DFT results

Compound; Space group; System; Functional; Remark; Result; measured
Ta2O5; I4/mmm; -; PBE; -; heat of formation -2.8 eV atom⁻¹; Ta2O5 (phase not stated): formation enthalpy = -2090 kJ/mol (298 K)
SrPbTi2O6; P4mm; -; r2SCAN; -; lowest zone-center optical phonon frequency (negative if imaginary) -68.30 cm⁻¹; -
ordered WSe1.5Te0.5; -; atomically thin sheet; WC; -; calculated minimum direct band gap 1.412 eV; -
trigonal ZrTiVN3; #156; (11-20) biaxial strain, ε = -2%; PBEsol; -; V/N 10 Å^3/atom; -
Sr2SnZrO6; Amm2; at 8 GPa; mBJ; -; calculated minimum direct band gap 4.516 eV; -
tetragonal Ba2PbWO6; #87; same cell size and shape as Ba2CaWO6; SCAN; -; calculated electronic band gap 1.8 eV; -
PdGe2; Cmce; -; MACE-MPA-0 (machine-learned potential); -; heat of formation -0.2 eV atom⁻¹; -
monoclinic Fe2GaP; #4; -; MACE-MPA-0 (machine-learned potential); -; bulk elastic modulus 144 GPa; -
hexagonal Mo3TaS8; #187; -; PBEsol+D3(BJ)-ATM; -; V/N 17 Å^3/atom; -
rhombohedral double perovskite Ba2BiTaO6; -; uniaxially strained by +2% along [1-100]; PBE; doubtful: the cells may differ in a second way, such as a distortion that only some of them made, so their differences needn't come from the stated change; calculated electronic band gap 2.4 eV; Ba2BiTaO6 (R-3): band gap = 3.2 eV (film, 40 nm, optical absorption)
rhombohedral Ge3Si11; #160; uniaxially strained by -0.5% along [0001]; GFN1-xTB (tight binding); -; electron effective mass 0.34 m₀; -
tetragonal BaSrHfSnO6; #85; -; SevenNet-l3i5 (machine-learned potential); -; V/N 14 Å^3/atom; -